First-principles data

We ran hybrid DFT (HSE06) on HfZrHgIn in I4/mmm (at 15 GPa) and found that its atomic volume is 19.1 Å³ per atom.

We ran PET-OMAD-S (machine-learned potential) on VB in I41/amd and found that its E_f is -0.90 eV per atom. In the lab, VB (Cmcm) shows a formation enthalpy of -33.1 kcal/mol (298 K).

When Cs3RbAg2Bi2 in Pm is calculated with DFT (r2SCAN) (remark: without LO-TO splitting), the highest optical phonon frequency at Γ is 163 cm^-1.

When zinc-blende AlAs in F-43m is calculated with hybrid DFT (HSE06), the computed direct band gap is 2.892 eV. Experimentally, it has a smallest direct gap of 3.02 eV (298 K, at zone centre).

When ordered Sc0.5In0.5N in P-4m2 (uniaxially strained by -1.5% along [001]) is calculated with hybrid DFT (HSE06), the computed energy band gap is 2.35 eV.

We ran WC on antiperovskite Sc3InN (uniaxially strained by -2% along [111]) and found that its density of states within about 0.2 eV of the Fermi energy is 0.470 states/eV per atom.

When HfSn2S3Se3 in P3m1 is calculated with HSE06+D3(BJ), the computed direct band gap is 1.982 eV, the reciprocal of the direction-averaged inverse hole effective mass is 0.338 mₑ, the G_VRH is 27.93 GPa, the Young's modulus (Voigt–Reuss–Hill average) is 68.74 GPa, the elastic stiffness coefficient c11 is 137.0 GPa and the elastic stiffness coefficient c12 is 32.87 GPa.

When ordered Ba0.5Sr0.25Ca0.25 in Cmmm is calculated with DFT (PBEsol), the atomic volume is 51.4 Å³ per atom.

We ran PET-MAD-S 1.6 (machine-learned potential) on NaSbS2 in C2/c and found that its atomic volume is 24.2 Å³ per atom. Experiment gives NaSbS2 (P-1) a volume of 23.95 Å³/atom (diffraction).

When CuAl2-type Ta2Ni in I4/mcm is calculated with DFT (r2SCAN), the length of lattice vector a is 6.189 Å, the c is 4.842 Å, the theoretical density is 15.06 g/cm^3, the mean nearest-neighbour distance is 2.556 Å, the distance from tantalum to the closest atom in its first coordination shell is 2.624 Å and the longest Ta bond length in the first coordination shell is 3.293 Å. When Ta2Ni (I4/mcm) is measured, a = 6.216, c = 4.872 Å (diffraction).

When Fr2ZnF5 in P4/mmm is calculated with PET-MAD-S 1.6 (machine-learned potential), the elastic stiffness coefficient c44 is 18.59 GPa, the VRH Poisson's ratio is 0.275, the polycrystalline longitudinal elastic wave velocity vl is 3.290 km s⁻¹, the polycrystalline shear wave velocity is 1.832 km s⁻¹ and the elastic-constant Debye temperature TD is 222.0 K.

When Ca2AsPS6 in R3 (under biaxial strain of -1% in the (0001) plane) is calculated with HSE12, the computed direct band gap is 3.888 eV.

We ran DFT (PBEsol) on Al5NP4 in I-4 and found that its static dielectric constant ε0 is 11.4.

When Sn7STe6 in R-3m (at the lattice parameters of Pb7STe6) is calculated with WC (remark: doubtful: the gap is so narrow that the bands may be crossed or inverted), the computed direct band gap is 0.147 eV.

When ordered Si0.1Ge0.9 in I-4m2 is calculated with DFT (PBEsol), the elastic-constant Debye temperature TD is 368.8 K.

When NaZnCdAlSe3S in P1 is calculated with DFT (PBEsol), the orientationally averaged electronic relative permittivity εr,∞ is 5.891 and the direction-averaged n(0) is 2.427.

When ScHf2B6 in P6/mmm is calculated with DFT (r2SCAN) (remark: without LO-TO splitting), the highest optical phonon frequency at Γ is 829 cm^-1.

When ordered TiS1.25Te0.75 in P3m1 is calculated with DFT (LDA) (remark: doubtful: it includes the strain energy of another functional's geometry), the E_f is -1.20 eV per atom.

When FeSi-type RuGe (uniaxially strained by -3% along [001]) is calculated with DFT (LDA), the atomic volume is 13.9 Å³ per atom.

We ran hybrid DFT (HSE06) on MgO in P63mc and found that its computed direct band gap is 5.250 eV. As measured, MgO (Fm-3m) has a band gap of 7.6 eV.

We ran DFT (PBEsol) on AuPO4 in C2/c and found that its atomic volume is 14.5 Å³ per atom.

When LaHfGe in P4/nmm is calculated with optB86b-vdW, the density of states within about 0.2 eV of the Fermi energy is 1.276 states/eV per atom.

We ran hybrid DFT (HSE06) on PdAlO2 in R-3m (remark: without LO-TO splitting) and found that its highest optical phonon frequency at Γ is 786 cm^-1.

When Sr2Pd2FeRuGe4 in C222 is calculated with DFT (r2SCAN) (remark: doubtful), the magnetic moment is 0.27 μB/atom.